Simulation summary

Calculations on NaLiTeO4 [I-4] with GW (G₀W₀@HSE06) yield a computed direct gap E_g,dir of 7.129 eV.
With DFT (PBEsol), we obtain for CaCu2P [I-4m2] a near-Fermi-level density of states (DOS, window half-width ≈ 0.2 eV) of 0.489 states/eV per atom, a mean Fermi speed of 3.930 10⁵ m/s, a Hill-averaged shear modulus G_H of 23.31 GPa, a Young's modulus (Voigt–Reuss–Hill average) of 63.99 GPa, a polarization-averaged intraband plasma energy of 3.686 eV and an intraband plasma energy for polarisation parallel to the basal plane of 3.345 eV.
With DFT (PBEsol), we obtain for CsAcSeTe [R3m] a heat of formation of -1.62 eV per atom.
With DFT-LDA, we obtain for PbSnSSe [R3m] a heat of formation of -0.52 eV per atom.
With hybrid DFT (HSE06), we obtain for europium digermanide [I4/mmm] a computed bandgap of 0.00 eV.
With DFT (r2SCAN), we obtain for α-diplatinum silicide (+1.8% shear strain between [110] and [001]) a near-Fermi-level density of states (DOS, window half-width ≈ 0.2 eV) of 0.236 states/eV per atom, a mean Fermi speed of 11.11 10⁵ m/s, an energy relative to the unstrained structure of 0.981 meV/atom and a shear stress of 1.095 GPa.
With HISS, we obtain for Y3Fe2Zn [P4/mmm] a near-Fermi-level density of states (DOS, window half-width ≈ 0.2 eV) of 0.465 states/eV per atom, an electron spin polarization in an energy window around E_F of 3.71 % and a largest single-site spin moment (m_max) of 3.506 μB.
Calculations on Bi3SbO2Se4 [Cm] with DFT (PBEsol) (remark: doubtful: the cell and its end members may not have kept one structure) yield a mixing enthalpy with respect to Cmc21 Bi2OSe2 and Cmc21 Sb2OSe2 of -8.950 meV/atom.
Calculations on Rh2Au3 [I4/mmm] with PET-OMat-S (machine-learned potential) yield a heat of formation of 0.17 eV per atom.
Calculations on AuAg2Zn [I-4m2] with hybrid DFT (HSE06) yield a cell volume per atom of 16.8 Å^3/atom.
Calculations on strontium orthostannate [Cmce] with DFT (r2SCAN) yield a cell volume per atom of 14.9 Å^3/atom.
Calculations on PbSn5Se6 [C2/m] with HISS yield a cell volume per atom of 27.2 Å^3/atom.
With AM05, we obtain for Co3Al2Ge2 [Immm] (+1% biaxial strain in the (100) plane) a computed bandgap of 0.00 eV.
With hybrid DFT (HSE06), we obtain for IrPtCu2 [P4mm] a cell volume per atom of 13.3 Å^3/atom.
With DFT (r2SCAN), we obtain for TaW5Ti2 [I4/mmm] an electrical resistivity at 300 K of 12.8 μΩ-cm.
Calculations on FeNi3S4 [P-43m] with DFT (PBEsol) yield a computed bandgap of 0.00 eV.
With hybrid DFT (HSE06), we obtain for LaCuO3 [R-3c] (-0.5% biaxial strain in the (10-10) plane) (remark: doubtful) a computed direct gap E_g,dir of 0.617 eV.
With DFT-LDA, we obtain for Ba2CuAgC [P4/mmm] a near-Fermi-level density of states (DOS, window half-width ≈ 0.2 eV) of 0.430 states/eV per atom.
Calculations on CsCl-type LaZn [Pm-3m] with BLYP yield a near-Fermi-level density of states (DOS, window half-width ≈ 0.2 eV) of 1.115 states/eV per atom and a mean Fermi speed of 3.800 10⁵ m/s.
Calculations on NbWSiC3 [P3m1] (+1.6% biaxial strain in the (10-10) plane, other dimensions held) with DFT (r2SCAN) (remark: without LO-TO splitting) yield a highest optical phonon frequency at Γ of 708 1/cm.
With r²SCAN+rVV10, we obtain for TlCdFBr2 [P21/m] (-0.5% biaxial strain in the (001) plane) a computed bandgap of 3.67 eV.
Calculations on PtRh4Ti5 [P4/mmm] with DFT (PBEsol) yield a computed bandgap of 0.00 eV.
Calculations on SrTl2Sb2 [R-3m] with DFT (PBEsol) yield a heat of formation of -0.31 eV per atom.
With DFT (r2SCAN), we obtain for LaNiAl3 [I-4m2] a density of 4.750 g/cm3, a ⟨d_NN⟩ of 2.679 Å, a length of lattice vector a of 4.266 Å, a c of 10.70 Å and an avg. 1NN shell distance (Al site) of 2.542 Å.
Calculations on InGaSc2N4 [R3m] with r²SCAN+rVV10+SOC yield a cell volume per atom of 13.9 Å^3/atom.
Calculations on Hf3Rh2Cu [P4/mmm] with SevenNet-l3i5 (machine-learned potential) (remark: doubtful: it relaxed to a cell whose proportions differ from the given one's by over 8%; without LO-TO splitting) yield a highest optical phonon frequency at Γ of 138 1/cm.
Calculations on SnPb2ZnSeTe3 [Pm] with DFT (r2SCAN) yield a heat of formation of -0.42 eV per atom.
With r²SCAN+rVV10, we obtain for ZrSn2Te6 [P-31m] (remark: doubtful: it relaxed to a cell whose proportions differ from the given one's by over 8%) a heat of formation of -0.38 eV per atom.
Calculations on NaAuS2 [Pmmm] with TPSS yield a heat of formation of -0.41 eV per atom.
Calculations on HfZr3CN3 [Pm-3m] with DFT (PBEsol) yield a heat of formation of -1.74 eV per atom.
Experimentally, HO (P41212) at ambient pressure has a volume of 8.24 Å³/atom (diffraction). With HSE06+D3, we obtain for solid hydrogen peroxide (HO) (at 6 GPa) a cell volume per atom of 6.5 Å^3/atom.
With HISS, we obtain for AgF2H [P63/mmc] a computed bandgap of 4.59 eV.